[HSE03] gray tin (Sn), +1.6% uniaxial strain parallel to [001]: calculated bandgap energy = 0.00 eV; vs lab value: unstrained Sn (Fd-3m): band gap = 0 eV (at an unstated temperature)
[MACE-MPA-0 (machine-learned potential)] RbAg2CuS2 [I4/mmm]: cell volume per atom = 25.1 Å^3/atom
[r2SCAN+D3(BJ)] HfZrTiS6 [P312]: cell volume per atom = 21.4 Å^3/atom
[PET-OMat-S (machine-learned potential)] Cd₄STe₃ [C2/m]: E_f = -0.32 eV atom⁻¹
[PET-MAD-S 1.6 (machine-learned potential)] BaSbH [R3m]: compression modulus = 27 GPa
[r²SCAN] C54 TiSi₂, -2.4% biaxial strain parallel to (001): frequency of the lowest Γ-point optical mode (negative values denote imaginary frequencies) = 202.3 cm-1
[SOGGA] Na₂CdCl₂Br₂ [I4/mmm]: cell volume per atom = 28.1 Å^3/atom
[PET-OMAD-S (machine-learned potential)] kesterite Cu₂ZnSnSe₄ [I-4], -1% uniaxial strain parallel to [001]: ΔE vs. the undeformed cell = 0.265 meV/atom, uniaxial stress (tension positive) = -0.372 GPa
[DD-RSH-CAM] rock-salt CdS [Fm-3m], +4.5% uniaxial strain along [001]: calculated minimum vertical band gap = 2.562 eV; vs lab value: unstrained CdS (wurtzite, P63mc): band gap = 2.5 eV (bulk)
[r²SCAN] Ag₂PAsO₆ [P-1]: cell volume per atom = 12.0 Å^3/atom
[MACE-MPA-0 (machine-learned potential)] MgSc₂ZrO [P4/mmm]: cell volume per atom = 18.6 Å^3/atom
[GGA-PBEsol] GaNbO₄ [F-43m]: polycrystalline shear modulus in the Voigt-Reuss-Hill approximation = 16.75 GPa, Young's modulus (Voigt–Reuss–Hill average) = 47.38 GPa, C11 = 105.7 GPa, C12 = 84.88 GPa, C44 = 23.06 GPa